Relaxed structures from a DFT study of Ba on Ga's site in GaN (P63mc)

They can include metastable forms and reference structures, such as a clean host or a free molecule. Learned potentials proposed many of the starting structures, and made any amorphous part.

A periodic cell (BaGa35N36, charge +1), relaxed in HSE06:
72
Lattice="9.5516 0 0 4.7758 8.2719 0 0 0 10.3689" pbc="T T T"
Ga 3.283 1.894 0.038
Ga 6.259 1.88 0.031
Ga 7.99 4.625 0.003
Ga 11.147 4.62 0.006
Ga 12.688 7.234 0.036
Ga 6.424 7.254 0.041
N 4.788 4.61 1.938
N 9.56 7.362 1.939
N 6.388 1.846 1.958
N 3.188 1.85 1.965
N 7.978 4.603 1.956
N 11.15 4.605 1.957
N 6.377 7.377 1.966
N 12.747 7.377 1.961
N 9.566 1.853 2.332
Ga 4.785 0.917 2.593
Ga 3.194 3.699 2.593
Ga 6.382 3.697 2.588
Ga 4.786 6.441 2.596
Ga 7.979 6.439 2.595
Ga 11.142 6.441 2.594
Ga 1.619 0.928 2.697
Ga 7.956 0.925 2.702
Ga 9.566 3.708 2.675
N 4.787 0.921 4.528
N 3.205 3.694 4.533
N 6.376 3.694 4.53
N 4.791 6.438 4.533
N 7.978 6.442 4.534
N 11.149 6.443 4.531
N 1.636 0.912 4.637
N 7.942 0.911 4.637
N 9.566 3.719 4.623
Ga 3.225 1.865 5.171
Ga 6.346 1.867 5.166
Ga 9.565 1.856 5.16
Ga 4.79 4.606 5.182
Ga 7.958 4.615 5.185
Ga 11.173 4.616 5.184
Ga 6.387 7.331 5.176
Ga 12.742 7.324 5.17
Ga 9.564 7.36 5.178
N 3.22 1.865 7.108
N 6.333 1.865 7.101
N 4.786 4.601 7.142
N 7.943 4.602 7.119
N 11.177 4.6 7.115
N 6.377 7.316 7.116
N 12.738 7.305 7.105
N 9.558 7.354 7.134
N 9.548 1.824 7.201
Ga 1.655 0.892 7.612
Ga 7.891 0.878 7.594
Ga 9.562 3.74 7.728
Ga 4.777 0.921 7.758
Ga 3.196 3.687 7.769
Ga 6.374 3.684 7.767
Ga 4.783 6.433 7.76
Ga 7.973 6.423 7.765
Ga 11.142 6.419 7.767
N 7.504 0.667 9.538
N 2.009 0.716 9.564
N 9.577 3.941 9.618
N 4.767 0.908 9.713
N 3.2 3.696 9.732
N 6.391 3.683 9.732
N 7.978 6.438 9.716
N 11.13 6.428 9.716
N 4.785 6.475 9.732
Ba 9.499 1.645 10.297
Ga 4.794 4.614 10.366
Ga 9.558 7.348 10.363

A periodic cell (BaGa35N36, charge +1), relaxed in DD-RSH-CAM with forces of up to 0.13 eV/Å left:
72
Lattice="9.5516 0 0 4.7758 8.2719 0 0 0 10.3689" pbc="T T T"
Ga 3.29 1.894 0.037
Ga 6.268 1.885 0.032
Ga 7.997 4.617 0
Ga 11.139 4.62 0.002
Ga 6.432 7.242 0.038
Ga 12.686 7.231 0.037
N 4.785 4.611 1.937
N 9.558 7.362 1.94
N 6.386 1.848 1.962
N 3.184 1.852 1.964
N 7.976 4.604 1.957
N 11.146 4.605 1.958
N 6.374 7.377 1.964
N 12.745 7.378 1.963
N 9.563 1.851 2.337
Ga 4.783 0.917 2.59
Ga 3.19 3.702 2.591
Ga 6.38 3.7 2.588
Ga 4.784 6.442 2.595
Ga 7.978 6.44 2.594
Ga 11.14 6.441 2.593
Ga 1.617 0.928 2.702
Ga 7.954 0.926 2.706
Ga 9.562 3.707 2.677
N 4.788 0.921 4.526
N 3.202 3.698 4.532
N 6.375 3.696 4.531
N 4.788 6.438 4.533
N 7.979 6.442 4.534
N 11.148 6.444 4.532
N 1.637 0.911 4.643
N 7.939 0.911 4.642
N 9.564 3.721 4.624
Ga 3.228 1.868 5.166
Ga 6.343 1.869 5.167
Ga 9.563 1.858 5.155
Ga 4.788 4.606 5.183
Ga 7.957 4.616 5.187
Ga 11.17 4.617 5.187
Ga 6.386 7.326 5.172
Ga 12.74 7.323 5.172
Ga 9.563 7.361 5.18
N 3.222 1.866 7.102
N 6.332 1.867 7.103
N 4.783 4.601 7.144
N 7.943 4.603 7.122
N 11.175 4.602 7.12
N 6.376 7.315 7.11
N 12.739 7.306 7.108
N 9.557 7.356 7.138
N 9.554 1.822 7.196
Ga 1.66 0.89 7.594
Ga 7.894 0.882 7.585
Ga 9.561 3.738 7.732
Ga 4.776 0.923 7.761
Ga 3.194 3.686 7.768
Ga 6.373 3.686 7.768
Ga 4.784 6.435 7.76
Ga 7.97 6.425 7.768
Ga 11.142 6.422 7.77
N 7.519 0.676 9.538
N 2.018 0.709 9.555
N 9.575 3.922 9.62
N 4.777 0.914 9.717
N 3.196 3.694 9.734
N 6.387 3.688 9.733
N 7.981 6.428 9.72
N 11.129 6.429 9.72
N 4.787 6.479 9.735
Ba 9.523 1.63 10.296
Ga 4.788 4.614 10.363
Ga 9.555 7.351 10.361
